* epsilon1-tricopper germanide in Pmmn, +2% uniaxial strain along [100]: WC DOS within ~0.2 eV of EF 0.270 states/eV per atom
* CoGeMo in P63/mmc, at 6 GPa: r²SCAN volume per atom 13 Å³/atom
* Cu4MnS5 in I-4: r²SCAN DOS within ~0.2 eV of EF 0.501 states/eV per atom, spin polarisation in the vicinity of the Fermi level 33.12 %, largest local spin magnetic moment μ_spin 2.515 μB
* Fe2Pd7Pt3 in C2/m, on the lattice of Fe2Pt3Ni7: r²SCAN isotropic aggregate VP 6.516 km s⁻¹, polycrystalline transverse sound velocity 3.003 km s⁻¹, θD from elastic constants 438.4 K
* Ni7Sn in Fm-3m: r²SCAN (remark: doubtful: it includes the strain energy of another functional's geometry) enthalpy of formation 0.0 eV atom⁻¹
* Ag3FrS2 in P-3m1: HSE calculated bandgap energy 3.1 eV
* NaLiZnTe2 in P3m1, +3% biaxial strain in the (0001) plane: mTASK me* 0.19 m_e
* BeMg6Te7 in R3: r2SCAN-L enthalpy of formation -0.9 eV atom⁻¹
* niobium digermanide (NbGe2) in Pnma: r²SCAN enthalpy of formation -0.3 eV atom⁻¹; vs measured: NbGe2 (P6222): formation enthalpy -20.8 kcal/mol (298 K)
* Al2C2N3V3 in R3m, -3% biaxial strain in the (10-10) plane, other dimensions held: GGA-PBEsol calculated bandgap energy 0.0 eV
* Cs2MnF5 in P4/mmm, +1.5% biaxial strain in the (001) plane, other dimensions held: B1WC (remark: not the ground state; doubtful) calculated bandgap energy 2.6 eV
* trivanadium silicide (V3Si) in I-42m: HSE volume per atom 13 Å³/atom; vs measured: V3Si (Pm-3n): volume 13.30 Å³/atom (diffraction)